{"compound": "rutile cobalt(II) fluoride", "method": "BLYP", "formation enthalpy [eV per atom]": -1.90, "measured": "formation enthalpy -692 kJ/mol, or -2.391 eV/atom (single crystal, 298 K)"}
{"compound": "LaNiO2", "space_group": "P4/mmm", "method": "r2SCAN+rVV10", "formation enthalpy [eV per atom]": -2.51}
{"compound": "rock-salt NaF", "space_group": "Fm-3m", "method": "PET-OMATPES (a learned potential that was trained on r2SCAN), at its own relaxed structure and not DFT's", "formation enthalpy [eV per atom]": -2.98, "measured": "formation enthalpy -576.5 kJ/mol (rocksalt, 298 K)"}
{"compound": "L12 PdAu3", "space_group": "#221", "method": "BEEF-vdW, with its ensemble's spread", "formation enthalpy [eV per atom]": -0.08, "measured": "PdAu3 (alloy, Fm-3m): formation enthalpy -32 kJ/mol (298 K, direct reaction calorimetry)"}
{"compound": "sillenite bismuth silicon oxide", "method": "r2SCAN+D3", "formation enthalpy [eV per atom]": -1.51}
{"compound": "Ba4 Li1 O12 Ta3", "space_group": "#186", "method": "HSE06+D3", "formation enthalpy [eV per atom]": -3.16}
{"compound": "AgAuTe4", "space_group": "P2/c", "method": "RPBE", "formation enthalpy [eV per atom]": -0.07}
{"compound": "scheelite lithium lutetium fluoride", "method": "vdW-DF-cx", "formation enthalpy [eV per atom]": -3.77}
{"compound": "zircon-type bismuth vanadate", "method": "rev-vdW-DF2", "formation enthalpy [eV per atom]": -2.10}
{"compound": "rhombohedral lanthanum aluminate", "method": "B3LYP", "formation enthalpy [eV per atom]": -3.61, "measured": "formation enthalpy -1801.6 kJ/mol (perovskite, 298 K)"}
{"compound": "monoclinic sodium hexafluoroaluminate", "method": "HSEsol", "formation enthalpy [eV per atom]": -3.29, "measured": "formation enthalpy -3317 kJ/mol (monoclinic, 298.15 K)"}
{"compound": "jeppeite (potassium hexatitanate)", "method": "optB86b-vdW", "formation enthalpy [eV per atom]": -3.12}